| formula | space group | case | theory | result | measured |
|---|---|---|---|---|---|
| ytterbium(II) chloride (YbCl2) | Pbca | - | MS2 | lattice constant a 6.627 Å; lattice constant b 12.960 Å; lattice constant c 6.853 Å | a = 6.7, b = 13.18, c = 6.96 Å (diffraction, on the paper's own axes) |
| scheelite-type calcium tungsten oxide | - | using the r²SCAN-relaxed structure | r2SCAN with spin-orbit coupling, by independent particles and with the shift to HSE06's gap, at long wavelengths | refractive index 1.98; birefringence 0.0425 | refractive index = 1.92 (tetragonal, anisotropic), size of the birefringence = 0.017 (scheelite, single crystal, natural gem mineral) |
| RbAg2SbS4 | P3_221 | - | vdW-DF-cx | lattice constant a 6.598 Å; lattice constant c 16.588 Å | a = 6.63, c = 16.7 Å (diffraction) |
| cubic cesium tin trichloride | - | - | PBEsol | volume 33.5 Å³/atom | volume = 33.35 Å³/atom (diffraction) |
| face-centered tetragonal indium | - | - | LAK | volume 29.1 Å³/atom | volume = 25.49 Å³/atom (diffraction) |
| NaCl-type ytterbium monotelluride | - | - | PBE0 | highest phonon at Γ with LO-TO splitting 140 cm⁻¹; LO phonon at Γ 140 cm⁻¹ | zone-centre LO phonon = 145 cm⁻¹ (IR) |
| chalcopyrite cadmium tin arsenide | I-42d | - | PBE | longitudinal speed of sound 3.80 km/s; transverse speed of sound 2.06 km/s; Debye temperature 220 K | transverse speed of sound = 2.06 km/s, Debye temperature = 234 K (chalcopyrite, calorimetric, 0 K value, low-temperature specific heat) |
| defect chalcopyrite HgIn2Te4 | I-4 | - | r2SCAN0 | formation energy -0.51 eV/atom | - |
| potassium hexaboride (KB6) | Pm-3m | - | RPBE | lattice constant a 4.258 Å | a = 4.232 Å (CaB6 type, 300 K, X-ray diffraction) |
| lead sesquioxide (Pb2O3) | P2_1/c | - | MS2 | lattice constant a 7.573 Å; lattice constant b 5.660 Å; lattice constant c 7.842 Å; cell angle β 112.94 degrees | - |
| cubic rubidium tetrahydroborate | F-43m | - | HSE06 | volume 14.2 Å³/atom | - |
| beta-brass (CuZn) | Pm-3m | - | revPBE+D3 | formation energy -0.10 eV/atom | formation enthalpy = -23.9 kJ/mol |
| PbFeO(BO3) | Pnma | - | HSE06 | formation energy -1.87 eV/atom | - |
| wulfenite (lead(II) molybdate) | I4_1/a | using the r²SCAN-relaxed structure | QSGW | calculated least direct gap 5.08 eV | - |
| celestine (strontium sulfate) | - | using the r²SCAN-relaxed structure | r2SCAN with independent particles and G0W0's gap | electronic permittivity 2.57 | - |
| filled skutterudite CeFe4P12 | Im-3 | - | RPBE | net magnetic moment 0.00 μB/atom | - |